When Ba2Ag4InSn3 (space group P-4m2) is calculated with PET-OMAD-S (machine-learned potential) (remark: without LO-TO splitting), the highest phonon wavenumber at q = 0 (without LO–TO splitting) is 160 1/cm.
When Cd$_2$Hg$_2$SSe$_2$Te (space group Amm2, #38) is calculated with PET-OMat-S (machine-learned potential) (remark: without LO-TO splitting), the highest phonon wavenumber at q = 0 (without LO–TO splitting) is 236 1/cm.
We ran PBEsol on RbCaRhF$_6$ (space group F$\bar{4}$3m, #216) (remark: without LO-TO splitting) and found that its highest phonon wavenumber at q = 0 (without LO–TO splitting) is 563 1/cm.
When Pb$_2$Zn$_5$S$_5$Se$_2$ (space group R3m, #160) is calculated with PET-OMat-S (machine-learned potential) (remark: without LO-TO splitting), the highest phonon wavenumber at q = 0 (without LO–TO splitting) is 312 1/cm.
Measurements on unstrained CsO2 (I4/mmm) find a highest zone-centre phonon of 1134 cm⁻¹ (powder, 295 K, Raman). We ran PBEsol on tetragonal CsO2 (space group I4/mmm) (+1.2% biaxial strain in the (001) plane) (remark: without LO-TO splitting) and found that its highest phonon wavenumber at q = 0 (without LO–TO splitting) is 1190 1/cm.
We ran MACE-MPA-0 (machine-learned potential) on In2GaP2As (space group Cm) (remark: without LO-TO splitting) and found that its highest phonon wavenumber at q = 0 (without LO–TO splitting) is 327 1/cm.
We ran PBEsol on Y3O4Br (space group P4/mmm) (remark: without LO-TO splitting) and found that its highest phonon wavenumber at q = 0 (without LO–TO splitting) is 556 1/cm.
We ran PBEsol on Ba$_2$CaSe$_2$F$_2$ (space group P$\bar{4}$m2, #115) (remark: without LO-TO splitting) and found that its highest phonon wavenumber at q = 0 (without LO–TO splitting) is 310 1/cm.